compound; symmetry; system; measured; method; calculated minimum direct band gap [eV]
PbCdBr4; No. 10; ultrathin sheet, 1-layer-thick film; -; HSE06@PBE; 4.289
BiSbSTe2; R3m; sheet, 2 layers; -; PBE0@PBE; 1.317
CdPbSeTe; P3m1; (11-20) surface, 6.9 Å film; -; PBE; 1.740
(11-20) ZnSiN2 surface; No. 156; 7.7 Å thin film; -; LDA; 1.051
(110) 3C-GaP surface; -; 11.7 Å thin film; bulk GaP (zincblende, F-43m): smallest direct gap 2.8 eV (0 K); HSE06@PBE; 2.539
(11-20) SnGe4Si surface; No. 156; 4.1-Å-thick slab passivated with hydrogen; -; PBEsol; 1.968
(010) m-Li2ZrO3 surface; -; 4.5 Å thin film; bulk Li2ZrO3 (C2/c): smallest direct gap 5.5 eV (powder, UV-vis diffuse reflectance); HSE06@PBE; 3.637
(11-20) ScAlO3 surface; No. 161; 10.1 Å thin film; -; BLYP; 3.934
(11-20) CuPt-ordered Ga2PAs surface; -; 5.9 Å thin film; GaP0.5As0.5 (alloy, F-43m): smallest direct gap 2.04 eV (polycrystal, 1e+17 carriers per cm³, 300 K, electroreflectance); PW91; 0.541
(100) Ga2AlAs3 surface; No. 44; 10.1 Å thin film; -; PBEsol; 1.217
SnBiSbTe4; No. 160; ultrathin sheet, 1-layer-thick film; -; HSE06; 1.097
(100) AlPO4 surface; No. 82; 10.1 Å thin film; -; HSE06@PBE; 5.752